DFT results

Crystal, Symmetry, Case, Theory, Remark, Result, lab value
AlZnNi₃Sr, "P2/m, monoclinic", -, MACE-MPA-0 (machine-learned potential), -, bulk modulus B 82 GPa, -
BeCsAs, "P-6m2, hexagonal", -, HSE, -, calculated electronic band gap 1.4 eV, -
IrB2, Pmmn, -, rSCAN, -, ΔEf -0.1 eV per atom, -
Mg2Hf2GeO8, C2, -, GGA-PBEsol, doubtful, hole effective mass (harmonic mean over directions) 2.146 m0, -
LaScZn4, P6/mmm, -, HSE, -, elastic constant C33 119.8 GPa; elastic constant C44 32.73 GPa; Voigt-Reuss-Hill Poisson ratio ν_VRH 0.231; polycrystalline longitudinal sound velocity 4.631 km s⁻¹; isotropic aggregate VS 2.739 km s⁻¹; Debye temperature (elastic) 328.7 K, -
Bi₂PbS₄, "R-3m, rhombohedral", -, r2SCAN+rVV10+SOC, -, mean atomic volume 26 Å³ per atom, Bi2PbS4 (Pnma): volume 24.86 Å³/atom (diffraction)
Li₅PS, "P4/mmm, tetragonal", -, SOGGA, -, ΔEf -0.9 eV per atom, -
Cs4Mg2Zn2As3P, Fmm2, -, GGA-PBEsol, doubtful, hole effective mass (harmonic mean over directions) 0.541 m0, -
Mo2Ru4AgAl, R-3m, -, vdW-DF-cx, -, mean atomic volume 14 Å³ per atom, -
AlLaCa₂O, "P4/mmm, tetragonal", -, DFT-LDA, -, mean atomic volume 22 Å³ per atom, -
In₂BP₃, "I-4m2, tetragonal", "ε_[001] = +3%, uniaxial", r²SCAN, -, strain averaged over the two transverse directions -0.974 %, -
Ga₃InBa, "I-4m2, tetragonal", biaxially strained by +1% in the (001) plane, r²SCAN, -, a-axis length 4.725 Å; lattice parameter c 10.97 Å; D_calc 6.255 g/cm3; average nearest-neighbor distance 2.852 Å; smallest first-neighbour distance of indium 2.778 Å; maximum distance from In to its first-shell neighbors 2.778 Å, -
B₂PAs, "P-4m2, tetragonal", -, DFT-LDA, -, calculated electronic band gap 0.9 eV, -
MoGaO₄F, "P4/nmm, tetragonal", at a pressure of 12 GPa, HSE12s, -, softest optical mode frequency at q = 0 (negative if unstable) -141.6 cm^-1, -
WCoNiSi3, Pmm2, -, PBEsol+DMFT, -, max. long-lived d moment (PM state) 0.117 Bohr magnetons; largest equal-time local magnetic moment of any d shell 1.351 Bohr magnetons; mass enhancement factor 1.108, -
AgLuF₄, "P4/mmm, tetragonal", -, GGA-PBEsol, -, ε(0) 10, -
Ba₃As₂O₈, "R-3m, rhombohedral", constrained to the Ba₃V₂O₈ lattice, r²SCAN, -, average nearest-neighbor distance 1.915 Å, -
WMoNi₂Ge₄Si₄, "C222, orthorhombic", -, GGA-PBEsol, -, softest optical mode frequency at q = 0 (negative if unstable) -147.8 cm^-1, -
RhNbZr₂, "P4/mmm, tetragonal", -, SCAN, -, density of states within about 0.2 eV of the Fermi energy 0.976 states/eV per atom; mean Fermi velocity ⟨vF⟩ 3.623 10⁵ m/s, -
RuSr₂BO₆, "Fm-3m, cubic", -, HSE12s, not the ground state, max. atomic spin moment ms 1.814 Bohr magnetons, -
Cd₃BeSTe₃, "P3m1, trigonal", -, TASK, -, calculated electronic band gap 1.9 eV, -
Ta₂Se₃, "P2₁/m, monoclinic", biaxially strained by +2.4% in the (100) plane, r2SCAN+SOC, -, density of states within about 0.2 eV of the Fermi energy 0.383 states/eV per atom, -
CuBC4N4, P-43m, -1.2% biaxial strain in the (111) plane, HSE, -, calculated direct band gap 4.977 eV, -
Ga3AlAs2Sb2, R3m, +1% uniaxial strain along [1-100], GAM, -, softest optical mode frequency at q = 0 (negative if unstable) 42.51 cm^-1, -